DFT results

## HfMnCo (Imma)
SevenNet-0 (machine-learned potential) results
remark: not the ground state
ΔHf: -0.32 eV atom⁻¹

## orthorhombic PdS2 (Pbca, orthorhombic)
PBE+D3(BJ) results
DOS near EF (about ±0.4 eV): 0.212 states/eV per atom

## orthorhombic Sc2AlInN4 (Imma, orthorhombic)
DFT-PBEsol results
computed VBM–CBM gap: 0.62 eV

## Rb3Cl2Br (P-6m2), +2.4% uniaxial strain along [0001]
GW (G0W0 from LDA) results
computed VBM–CBM gap: 6.66 eV

## Cr5Ga2B3 (R-3m)
DFT-PBE results
maximum spin magnetic moment on a single atom: 0.320 Bohr magnetons

## monoclinic TaVO5 (P2_1/m, monoclinic), -1% [100] uniaxial strain
PET-OMat-S (machine-learned potential) results
strain energy Es: 0.633 meV/atom
uniaxial tensile stress (negative in compression): -1.638 GPa

## monoclinic HfZr2TiO8 (Cm, monoclinic), +0.75% (010) biaxial strain
DFT-PBEsol results
average volume per atom: 13.5 Å^3/atom

## Al8P4Sb3As (R3m), -3% biaxial strain in the (0001) plane
PET-OMAD-S (machine-learned potential) results
average volume per atom: 22.8 Å^3/atom

## trigonal MgCdNF (P3m1, trigonal), -1.5% (0001) biaxial strain
DFT-PBEsol results
strain energy Es: 2.832 meV/atom
mean in-plane stress (negative in compression): -1.915 GPa

## trigonal Ge2InSbTe5 (P-3m1, trigonal)
DFT (LDA) results
DOS near EF (about ±0.4 eV): 0.232 states/eV per atom

## InN (F-43m)
optB86b-vdW results
average volume per atom: 15.8 Å^3/atom
experimental value: InN (P63mc): volume = 15.39 Å³/atom (diffraction)

## ZrNbSe2Te2, atomically thin sheet
DFT (LDA) results
computed VBM–CBM gap: 0.00 eV

## monoclinic LuScSi2O7 (C2, monoclinic)
DFT-PBEsol results
lowest zone-center optical phonon frequency (negative if imaginary): 123.2 cm⁻¹

## monoclinic VCuBr2F (P2/m, monoclinic)
LAK results
magnetic moment: 0.60 μB per atom

## PbSe, atomically thin sheet, +0.5% in-plane uniaxial strain perpendicular to the shortest lattice vector
GFN1-xTB (tight binding) results
lowest zone-center optical phonon frequency (negative if imaginary): 42.38 cm⁻¹

## rhombohedral AlIn3PSb3 (R3m, rhombohedral)
DFT (r2SCAN) results
lowest zone-center optical phonon frequency (negative if imaginary): 45.29 cm⁻¹